DFT results

ordered Ca0.75Sr0.25 (Pm-3m) by PBEsol → GH 6.43 GPa, Young's modulus (Voigt–Reuss–Hill average) 17.03 GPa, C11 19.55 GPa, C12 14.35 GPa, C44 11.61 GPa, Poisson's ratio from the Hill-averaged bulk and shear moduli 0.324
CuO (copper monoxide) (P4_2/mmc), +1.5% biaxial strain in the (001) plane by LDA → lowest optical-branch frequency at the BZ center (negative for an imaginary mode) 183.8 cm⁻¹
hexagonal CsMgCl3 (P63/mmc), +0.5% biaxial strain in the (0001) plane by PBE0@PBE → calculated band-gap energy 7.18 eV [experiment: unstrained CsMgCl3 (P63/mmc): band gap 8.5 eV]
L12 NiPt3 (Pm-3m) by optB88-vdW (remark: doubtful) → average Fermi velocity 2.818 10⁵ m/s
γ-diindium trisulfide, +2% biaxial strain in the (0001) plane by PBE+D3(BJ) → lowest optical-branch frequency at the BZ center (negative for an imaginary mode) -104.0 cm⁻¹
CoFe (Imma) by MACE-MPA-0 (machine-learned potential) → cell volume per atom 11.6 Å3/atom [experiment: CoFe (Pm-3m): volume 11.66 Å³/atom (diffraction)]
Al4CdO8Zn (F-43m) by SevenNet-l3i5 (machine-learned potential) → bulk modulus B 183 GPa
Al4InN8Sc3 (R-3m) by PBE → effective mass of electrons 0.46 mₑ
Cl3F3Y2 (P-6m2) by PBEsol (remark: doubtful) → harmonic mean of the directional hole effective masses 1.047 mₑ
Ge2NiPd (Pmn2_1) by LAK → electronic density of states near the Fermi level (within about 0.2 eV) 0.283 states/eV per atom
ordered Si0.5Sn0.5 (P-6m2) by LDA → GH 42.64 GPa, Young's modulus (Voigt–Reuss–Hill average) 105.2 GPa, C11 131.5 GPa, C12 38.93 GPa, C13 24.98 GPa
Pb2AlTaO6 (Fm-3m), on the lattice of Ba2AlTaO6 by PBE → calculated direct gap Eg,dir 2.743 eV
BInPSb (R3m), at 1.5 GPa by r²SCAN → calculated direct gap Eg,dir 0.872 eV
FeMnNi5Ru (Pmm2) by PBE → electronic density of states near the Fermi level (within about 0.2 eV) 1.061 states/eV per atom, near-EF spin polarization 1.64 %, maximum site-projected spin moment 2.776 μ_B
Pb2BiSbS6 (C2/m) by PET-OMat-S (machine-learned potential) → formation energy per atom -0.21 eV atom⁻¹
anatase-type zirconium(IV) oxide (I4_1/amd), +0.5% uniaxial strain along [001] by rigid-ion Morse (force field) → cell volume per atom 14.3 Å3/atom [experiment: unstrained ZrO2 (P21/c): volume 11.74 Å³/atom (diffraction)]
CN5V5Zr (P3m1) by r²SCAN → calculated band-gap energy 0.00 eV
tetragonal strontium tin oxide by HSE06 → calculated band-gap energy 3.12 eV [experiment: SrSnO3 (Pnma): band gap 4.16 eV]
w-aluminium nitride by PET-OMat-S+D3(BJ) (machine-learned potential) → bulk modulus B 196 GPa [experiment: bulk modulus 201 GPa]
AgIn2KSe4 (I-4) by LDA (remark: doubtful: it includes the strain energy of another functional's geometry) → formation energy per atom -0.51 eV atom⁻¹
CoInNiZr2 (Cmmm) by PET-OMat-S (machine-learned potential) → lowest optical-branch frequency at the BZ center (negative for an imaginary mode) 95.25 cm⁻¹
BGeLiO4 (I-4), +2.4% biaxial strain in the (001) plane by PBE → calculated direct gap Eg,dir 4.964 eV
wurtzite indium mononitride, +3% uniaxial strain along [0001], other dimensions held by PBE (remark: without LO-TO splitting) → top zone-centre optical mode 514 cm⁻¹ [experiment: InN (F-43m): highest zone-centre phonon 457 cm⁻¹ (film, Raman scattering)]
Ta2W2Mo3 (C2/m), -0.8% biaxial strain in the (001) plane by EAM (force field) → cell volume per atom 16.2 Å3/atom